Computed values

According to r²SCAN, spinel CdFe2O4 [Fd-3m] has a bulk modulus of 170 GPa.
According to r²SCAN, NaLiGeO3 [C2/m] has a bulk modulus of 125 GPa.
At the PBE level, the molybdenum chromium carbide MoCr2C2 [Pnma] shows a bulk modulus of 325 GPa.
At the r²SCAN level, the sodium gallium antimonide Na2GaSb [Fm-3m] shows a bulk modulus of 29 GPa.
According to r²SCAN, HfOs2 Laves phase has a bulk modulus of 290 GPa.
According to r²SCAN, LaNiC2 [Amm2] has a bulk modulus of 141 GPa.
At the PBE level, the hafnium cobalt boride HfCo3B2 [Cmmm] (no spin) shows a bulk modulus of 252 GPa.
At the r2SCAN+rVV10 level, RbK3Pt2C4 [P21/m] shows a bulk modulus of 45 GPa.
At the r²SCAN level, the bismuth magnesium aluminum oxide BiMg2AlO6 [R3] shows a bulk modulus of 157 GPa.
At the r²SCAN level, D022 TaNi3 [I4/mmm] shows a bulk modulus of 244 GPa.
According to r²SCAN, LiCaN [P4/nmm] has a bulk modulus of 86 GPa.
At the r²SCAN level, the sodium barium tantalum oxide NaBaTa2O6 [Fm-3m] shows a bulk modulus of 205 GPa.
According to r2SCAN+U, NiCrO2 [R-3m] has a bulk modulus of 176 GPa.
According to r²SCAN, CaLaIr4 intermetallic [R-3m] has a bulk modulus of 183 GPa.
Experiment gives Ag2Te (monoclinic beta-Ag2Te, P21/c) a bulk modulus of 66.48 GPa (powder, 300 K, high-pressure XRD). According to r2SCAN+rVV10, monoclinic silver telluride (no spin) has a bulk modulus of 51 GPa.
According to r²SCAN, the lead zinc oxide PbZn2O4 [Fd-3m] has a bulk modulus of 156 GPa.
At the r²SCAN level, the rubidium nickel silicide RbNi4Si2 [R-3m] (no spin) shows a bulk modulus of 79 GPa.
According to PBE, TiSiO4 [I41/amd] (no spin) has a bulk modulus of 220 GPa.
According to r2SCAN+rVV10, the barium copper nitride BaCuN [C2/c] has a bulk modulus of 61 GPa.
At the r2SCAN+rVV10 level, the rubidium chromium fluoride Rb2CrF6 [P6_3mc] shows a bulk modulus of 30 GPa.
According to r²SCAN, ScPt2In [Fm-3m] has a bulk modulus of 158 GPa.
At the r2SCAN+rVV10 level, La3O2NBr2 [P3m1] shows a bulk modulus of 46 GPa.
At the r²SCAN level, Na3Fe2N4 [P-1] shows a bulk modulus of 55 GPa.
At the r²SCAN level, the lutetium zirconium oxide Lu4Zr4O3 [I4/mmm] (no spin) shows a bulk modulus of 112 GPa.
According to r²SCAN, the strontium gold fluoride SrAu2F8 [I422] has a bulk modulus of 32 GPa.
According to r²SCAN, the cesium cadmium phosphide CsCdP [P6_3/mmc] has a bulk modulus of 31 GPa.
According to r²SCAN, LaGdAu2 intermetallic [Fm-3m] has a bulk modulus of 80 GPa.
At the r²SCAN level, the lanthanum rhenium silicide LaRe4Si2 [Cmmm] shows a bulk modulus of 177 GPa.
At the r²SCAN level, the barium ytterbium tungsten oxide Ba2YbWO6 [Fm-3m] shows a bulk modulus of 137 GPa.
At the r2SCAN+rVV10 level, the rubidium thallium lead oxide RbTlPbO2 [P2_1/c] shows a bulk modulus of 32 GPa.
According to r²SCAN, Ti5Si2C3 [R-3m] has a bulk modulus of 185 GPa.
At the r²SCAN level, L10 FeAu shows a bulk modulus of 159 GPa.